Computed values

r²SCAN predicts that tetragonal Ca2MgGe2 (space group P4/mbm) has a G of 37.6 GPa, a modulus of elasticity of 90.4 GPa, a Poisson's ratio ν of 0.20, a crystal density of 3.45 g/cm^3, a hydrostatic bulk modulus of 50.4 GPa and a universal anisotropic index of 0.36. r²SCAN+rVV10 predicts that orthorhombic yttrium oxynitrate (space group Pcca) has a G of 42.3 GPa, a modulus of elasticity of 104 GPa, a Poisson's ratio ν of 0.23, a crystal density of 4.06 g/cm^3, a hydrostatic bulk modulus of 57.9 GPa and a universal anisotropic index of 1.1. r²SCAN gives tetragonal TiZnSb (space group P4/nmm) a G of 52.5 GPa, a modulus of elasticity of 131 GPa, a Poisson's ratio ν of 0.25, a crystal density of 6.82 g/cm^3, a hydrostatic bulk modulus of 86.4 GPa and a universal anisotropic index of 0.21. r²SCAN predicts that orthorhombic Zr3SnN (space group Cmcm) has a G of 70.3 GPa, a modulus of elasticity of 181 GPa, a Poisson's ratio ν of 0.29, a crystal density of 7.35 g/cm^3, a hydrostatic bulk modulus of 141 GPa and a universal anisotropic index of 0.93. r²SCAN gives orthorhombic cesium iodate (space group Pmn21) a G of 14.5 GPa, a modulus of elasticity of 36.1 GPa, a Poisson's ratio ν of 0.24, a crystal density of 4.96 g/cm^3, a hydrostatic bulk modulus of 23.0 GPa and a universal anisotropic index of 0.22. In experiments on CsIO3 (phase not stated), the density is 4.934 g/cm³ (293 K). r²SCAN gives tetragonal Ti5NbBi2 (space group I4/mmm) a G of 56.3 GPa, a modulus of elasticity of 145 GPa, a Poisson's ratio ν of 0.29, a crystal density of 8.23 g/cm^3, a hydrostatic bulk modulus of 114 GPa and a universal anisotropic index of 0.18. r²SCAN gives tetragonal Sc3CoCu2 (space group P4/mmm) a G of 50.6 GPa, a modulus of elasticity of 129 GPa, a Poisson's ratio ν of 0.28, a crystal density of 5.38 g/cm^3, a hydrostatic bulk modulus of 96.6 GPa and a universal anisotropic index of 0.01. r²SCAN gives orthorhombic Sm3Zn11 (space group Immm) a G of 42.4 GPa, a modulus of elasticity of 108 GPa, a Poisson's ratio ν of 0.28, a crystal density of 7.73 g/cm^3, a hydrostatic bulk modulus of 81.5 GPa and a universal anisotropic index of 0.69. r²SCAN+rVV10 gives trigonal ordered W0.75Mo0.25SeS (space group P3m1) a G of 40.0 GPa, a modulus of elasticity of 97.0 GPa, a Poisson's ratio ν of 0.21, a crystal density of 7.81 g/cm^3, a hydrostatic bulk modulus of 40.3 GPa and a universal anisotropic index of 5.2. r²SCAN predicts that tetragonal TiPt9In2 (space group P4/mmm) has a G of 80.9 GPa, a modulus of elasticity of 217 GPa, a Poisson's ratio ν of 0.34, a crystal density of 17.8 g/cm^3, a hydrostatic bulk modulus of 229 GPa and a universal anisotropic index of 0.22. r²SCAN predicts that orthorhombic strontium hafnate (space group Imma) has a G of 89.4 GPa, a modulus of elasticity of 228 GPa, a Poisson's ratio ν of 0.27, a crystal density of 7.63 g/cm^3, a hydrostatic bulk modulus of 167 GPa and a universal anisotropic index of 0.22. When SrHfO3 (Pnma) is measured, the Young's modulus is 219.8 GPa (polycrystal). When SrHfO3 (orthorhombic perovskite, Pnma) is measured, the shear modulus is 87.9 GPa (ceramic, 298 K, 91% dense, ultrasonic pulse-echo) and the density is 7.6 g/cm³. r²SCAN predicts that triclinic Zn2P4O12·8H2O (space group P-1) has a G of 16.5 GPa, a modulus of elasticity of 43.2 GPa, a Poisson's ratio ν of 0.31, a crystal density of 2.44 g/cm^3, a hydrostatic bulk modulus of 36.8 GPa and a universal anisotropic index of 1.3. r²SCAN gives Ca2CoNi3As4 (space group P-4m2) a G of 47.9 GPa, a modulus of elasticity of 125 GPa, a Poisson's ratio ν of 0.30, a crystal density of 6.30 g/cm^3, a hydrostatic bulk modulus of 107 GPa and a universal anisotropic index of 0.08. r²SCAN predicts that tetragonal LaPtSi (space group I41md) has a G of 39.3 GPa, a modulus of elasticity of 106 GPa, a Poisson's ratio ν of 0.35, a crystal density of 9.02 g/cm^3, a hydrostatic bulk modulus of 114 GPa and a universal anisotropic index of 0.09. r²SCAN predicts that Ba2PdAg (space group P21/m) has a G of 12.9 GPa, a modulus of elasticity of 33.4 GPa, a Poisson's ratio ν of 0.29, a crystal density of 6.07 g/cm^3, a hydrostatic bulk modulus of 26.5 GPa and a universal anisotropic index of 0.27. r²SCAN+rVV10 gives Y5SnTe5 (space group C2/m) a G of 33.3 GPa, a modulus of elasticity of 82.2 GPa, a Poisson's ratio ν of 0.24, a crystal density of 5.74 g/cm^3, a hydrostatic bulk modulus of 51.6 GPa and a universal anisotropic index of 1.1.